Simulation summary

[DFT (r2SCAN)] η-AuSn4 in Ccce, uniaxially strained by +3.6% along [100], zero transverse strain: density of states within about 0.2 eV of the Fermi level = 0.446 states/eV per atom, uniaxial stress, positive in tension = 2.762 GPa
[SevenNet-0+D3(BJ) (machine-learned potential)] C14H12Br4 in P-1, under 1.5 GPa: volume = 11.0 Å³/atom [experiment: C14H12Br4 (P-1) at ambient pressure: volume 12.28 Å³/atom (100 K, diffraction)]
[DFT-PBEsol] Fr3RbCu4 in Pmmm, (001)-plane biaxial strain: -1%: volume = 35.4 Å³/atom
[DFT-PBEsol] Sc4AsSe3 in Cmmm, -1.5% uniaxial strain along [010]: density of states within about 0.2 eV of the Fermi level = 0.468 states/eV per atom, energy relative to the unstrained cell = 3.178 meV/atom, uniaxial stress, positive in tension = -3.357 GPa
[DFT-PBEsol] Ag4Fe2Sn2Se7S in Pm: magnetic moment = 0.00 μB/atom
[DFT (LDA)] CrFe2Ni9 in P4/mmm: orbital moment of the most magnetic element = 0.063 μB, Poisson's ratio (Hill average) = 0.295, longitudinal speed of sound in a polycrystal = 6.650 km/s, transverse speed of sound in a polycrystal = 3.583 km/s, elastic Debye temperature = 548.1 K
[DFT (LDA)] CaRuC in P4/nmm, at 1.5 GPa: density of states within about 0.2 eV of the Fermi level = 0.442 states/eV per atom
[DFT-PBEsol] ordered PbSe0.75Te0.25 in P2/c: density = 8.349 g/cm³, mean distance to the nearest neighbour = 3.040 Å, lattice constant a = 7.582 Å, lattice constant b = 8.757 Å, lattice constant c = 7.583 Å, β of the conventional cell = 109.5 °
[r2SCAN+rVV10] GaAl5P4As2 in Cm, (001)-plane biaxial strain: +2%: calculated smallest direct gap = 1.713 eV
[WC] MgNi2Ga in Fm-3m: calculated band gap = 0.00 eV
[PET-OMat-S (machine-learned potential)] AcLaTl2Te3Se in Cm, Cm configuration, 50% heteroatomic pairs: formation energy = -1.23 eV/atom
[DFT (r2SCAN)] Nb2MnIn in P4/mmm, -1.5% biaxial strain in the (001) plane, other dimensions held: calculated band gap = 0.00 eV